compound & symmetry & case & experiment & theory & remark & result \\
\hline
ordered In0.5Al0.5Te & #8 & - & - & hybrid DFT (HSE06) & - & volume 32.5 Å³ per atom \\
LuNiSb & #216 & on the lattice of ScNiSb & - & DFT (r2SCAN) & - & calculated smallest direct gap 1.437 eV \\
Mg3Se2Te & #156 & - & - & DFT-PBEsol & - & formation energy -1.06 eV per atom \\
HgCd6S7 & #160 & - & - & DFT-PBEsol & - & calculated band gap 0.60 eV \\
MnCrB4 & #191 & - & - & PBEsol+DMFT & - & largest lasting moment of a d shell in the paramagnet 1.514 μB; largest instantaneous moment of a d shell 2.297 μB \\
Fe3CoPtNi7 & #47 & -0.5% biaxial strain in the (001) plane & - & DFT-PBEsol & - & lattice constant a 3.512 Å; lattice constant b 3.554 Å; lattice constant c 10.60 Å; density 10.45 g/cm³; mean distance to the nearest neighbour 2.465 Å; shortest distance from Fe to its first shell of neighbours 2.456 Å \\
Zr2Cr2CN3 & #44 & spins ferromagnetic & - & hybrid DFT (HSE06) & - & largest spin moment on one atom 1.690 μB \\
ZrTe2 & #166 & - & ZrTe2 (P-3m1): formation enthalpy = -294.1 kJ/mol (powder, 298.15 K, fluorine combustion calorimetry) & DFT (r2SCAN) & doubtful: it includes the strain energy of another functional's geometry & formation energy -1.06 eV per atom \\
Sr2CoPt3Si4 & #115 & - & - & PET-OMat-S (machine-learned potential) & - & volume 18.1 Å³ per atom \\
Y5Ge3 & #193 & - & - & DFT (LDA) & - & density of states within about 0.4 eV of the Fermi level 0.637 states/eV per atom \\
Pb6S2SeTe3 & #12 & - & - & DFT (r2SCAN) & doubtful & mean electron effective mass 0.16 electron masses \\
MnCo2Pd4Pt & #42 & - & - & DFT-PBEsol & - & volume 13.7 Å³ per atom \\